1. Sc2YN3 [I4/mmm]: GGA-PBEsol volume per atom 12.3 Å³ per atom
2. Sc4In3AlN8 [Pm]: r²SCAN volume per atom 11.5 Å³ per atom
3. Sb2Te3 [R-3m], -3% biaxial strain in the (0001) plane: PBE+D3(BJ) (remark: without LO-TO splitting) maximum zone-center phonon frequency (no LO-TO splitting) 178 cm^-1 [measured: unstrained Sb2Te3 (rhombohedral, R-3m): highest zone-centre phonon 165 cm⁻¹ (Raman spectroscopy)]
4. CaZrAsBr [Pmmm]: GGA-PBEsol electronic density of states near the Fermi level (within about 0.2 eV) 0.708 states/eV per atom, avg. Fermi velocity vF 5.066 10⁵ m/s
5. CuCoSeTe, 2D form, on the lattice of FeCoSeTe: GGA-PBE net magnetization 0.62 μ_B/atom
6. LiAsF6 [R-3]: SevenNet-l3i5 (machine-learned potential) volume per atom 13.0 Å³ per atom
7. Li2MgTl [Fm-3m]: GGA-PBEsol (remark: without LO-TO splitting) maximum zone-center phonon frequency (no LO-TO splitting) 322 cm^-1
8. Ti2PtPdSi2 [Pmn21], +3% biaxial strain in the (100) plane, other dimensions held: r²SCAN mean nearest-neighbor separation 2.533 Å, shortest Si nearest-neighbour distance 2.456 Å, d_max from Si to its first coordination shell 2.817 Å